Calculated properties

Compound  Symmetry  Case  Functional  V/N [Å3/atom]  experimental value
CuAu-ordered InGaP2  P-4m2  -  SevenNet-l3i5+D3(BJ) (machine-learned potential)  23  -
C14 Mg2Sr  P6_3/mmc  -  DFT (r2SCAN)  31  volume 31.40 Å³/atom (diffraction)
NbCs2F6  P-3m1  -  DFT (PBEsol)  19  volume 19.50 Å³/atom (293 K, diffraction)
willemite-II silicon nitride  I-43d  uniaxial strain ε = +3% along [001]  PBE+D3(BJ)  10  unstrained Si3N4 (P63/m): volume 10.39 Å³/atom (150 K, diffraction)
niobium arsenide (NbAs)  I4_1md  -  DFT (PBE)  18  volume 17.39 Å³/atom (diffraction)
SnAu2Ag  F-43m  -  PET-OMAD-S (machine-learned potential)  19  -
CuVO4  Imma  uniaxial strain ε = +1% along [001]  DFT (r2SCAN)  11  -
In3AgNi  P3m1  (10-10) in-plane biaxial strain of -0.5%  DFT (PBE)  21  -
Ge5Si3  P3m1  +2.4% biaxial strain in the (0001) plane  DFT (r2SCAN)  23  -
BaLaSn2O6  R32  at 3 GPa  DFT (PBE)  15  -
lanthanum niobate (LaNbO4)  Pmn2_1  -  MACE-MPA-0 (machine-learned potential)  16  LaNbO4 (C2/c): volume 13.95 Å³/atom (diffraction)
rocksalt lanthanum monotelluride  -  -  DFT (PBE)  34  volume 33.32 Å³/atom (diffraction)
AlB3As4  P-6m2  -  PBE+D3(BJ)  20  -
ordered Sn0.5Ge0.5Pb6  R3m  -  DFT (PBEsol)  39  -
ordered TlCl0.5I0.5  P4/mmm  -  DFT (PBE)  41  -
Sn2Au3Ni3  R-3m  (11-20) in-plane biaxial strain of +1.5%  DFT (r2SCAN)  16  -
Zr3S  R-3c  -  DFT (PBE)  22  -
CuMgSe2  P4mm  -  rev-vdW-DF2  23  -
NiCoSi  F-43m  -  DFT (PBE)  13  -
WNbC  P3m1  uniaxial strain ε = -0.5% along [11-20]  DFT (PBEsol)  13  -
Ti2CN  P4/mmm  uniaxial strain ε = -0.8% along [100]  DFT (PBE)  10  -
TiVGe4  F222  +1.6% uniaxial strain along [100]  DFT (PBE)  16  -
LiH2N  Pccn  -  MACE-MPA-0+D3(BJ) (machine-learned potential)  7  LiH2N (I-4): volume 8.15 Å³/atom (diffraction)
Mo2Si5C7  R3m  under 2 GPa  SevenNet-l3i5 (machine-learned potential)  11  -